DFT results

According to hybrid DFT (HSE06), RuIr$_{5}$Mn$_{2}$V$_{4}$ in No. 139 (remark: doubtful: it relaxed to a cell whose proportions differ from the given one's by over 8%) has a cell volume per atom of 14.1 Å3/atom. At the DFT-PBEsol level, CrZrGe in No. 139 shows a DOS near E$_{F}$ (about ±0.4 eV) of 0.770 states/eV per atom and an ω$_{max}$(Γ) of the simulation cell of 316.8 1/cm. At the DFT (r2SCAN) level, BiLaLi$_{2}$SeS$_{3}$ in No. 6 shows a cell volume per atom of 23.4 Å3/atom. As measured, Ga0.75Al0.25N (alloy, P63mc) has a band gap of 3.95 eV (film, 106 nm, 300 K, spectroscopic ellipsometry). According to hybrid DFT (HSE06), ordered Ga$_{0.75}$Al$_{0.25}$N in No. 215 (+2.4% biaxial strain in the (001) plane) has a calculated smallest valence-to-conduction band gap at the same k-point of 3.331 eV. At the DFT-PBEsol level, Cs2RbKCl4 in P2/m shows a cell volume per atom of 36.7 Å3/atom. At the DFT (r2SCAN) level, VTi$_{3}$C$_{2}$Si$_{2}$ in No. 156 shows an E$_{f}$ of -0.82 eV per atom. According to DFT-PBEsol, Cr$_{7}$Ge in No. 200 (+0.5% biaxial strain in the (001) plane) (remark: without LO-TO splitting) has a highest optical phonon frequency at Γ of 326 1/cm. At the mBJ level, AuRb$_{5}$I$_{4}$ in No. 139 shows a calculated band gap of 3.50 eV. According to vdW-DF3-opt1, Ti$_{2}$BiLiO$_{6}$ in No. 99 (remark: doubtful: the cell is unstable against strain in DFT) has a bulk modulus of 77 GPa. At the DFT-PBEsol level, SnBa$_{2}$Te$_{3}$ in No. 164 shows a calculated smallest valence-to-conduction band gap at the same k-point of 1.348 eV. At the DFT (r2SCAN) level, Lu$_{10}$PN in No. 10 shows a cell volume per atom of 25.8 Å3/atom. At the MS0 level, ScIr2CuB2 in Cmmm (remark: doubtful: it includes the strain energy of another functional's geometry) shows an E$_{f}$ of -0.40 eV per atom. According to SevenNet-l3i5 (machine-learned potential), CuBaAs$_{2}$ in No. 63 has a cell volume per atom of 23.6 Å3/atom. At the rVV10 level, NiPtHfSi$_{2}$ in No. 119 shows a cell volume per atom of 15.2 Å3/atom. At the PET-OMat-S (machine-learned potential) level, CdBeSi$_{2}$P$_{4}$ in No. 82 shows an E$_{f}$ of -0.26 eV per atom. According to DFT (r2SCAN), Mo$_{2}$TaN in No. 12 (on the lattice of TaV2N) has a DOS near E$_{F}$ (about ±0.2 eV) of 0.472 states/eV per atom and a mean carrier speed at the Fermi energy of 5.846 10⁵ m/s.